Experimentally, Ag (Fm-3m) has a volume of 17.06 Å³/atom (diffraction).
Task: estimate the PBEsol+D3 result for body-centered cubic Ag.
Answer: volume 16.3 Å³ per atom

Task: estimate the LDA result for HfVTe4 (P-3m1) (superlattice, 1/1 stacking).
Answer: elastic constant C12 26.49 GPa, elastic constant C13 26.38 GPa, elastic constant C33 67.79 GPa, elastic constant C44 27.40 GPa and Poisson's ratio (Hill average) 0.254

Task: estimate the PBEsol result for Ni2CuAl3 (Cmmm).
Answer: formation energy -0.54 eV per atom

Task: estimate the PBEsol result for SnSi4C (Cm).
Answer: volume 17.9 Å³ per atom

Q: What does r²SCAN give for OsMnSn4 (I422)?
A: The density of states within about 0.4 eV of the Fermi level is 0.419 states/eV per atom, the spin polarisation near the Fermi level is -25.32 % and the largest spin moment on one atom is 3.223 μB.

Task: estimate the r²SCAN result for IrPb2 (Fm-3m).
Answer: formation energy 0.07 eV per atom

Q: What does PET-OMat-S (machine-learned potential) give for Hf2RuRh (P4/mmm) (superlattice, 1/1 stacking)?
A: The shear modulus (Hill average) is 54.47 GPa, the Young's modulus (Hill average) is 148.7 GPa, the Poisson's ratio (Hill average) is 0.365, the longitudinal speed of sound in a polycrystal is 4.349 km/s, the transverse speed of sound in a polycrystal is 2.007 km/s and the elastic Debye temperature is 260.6 K.

Q: What does SG4 give for MgAsP (I212121) (superlattice, 1/1 stacking)?
A: The calculated band gap is 0.93 eV.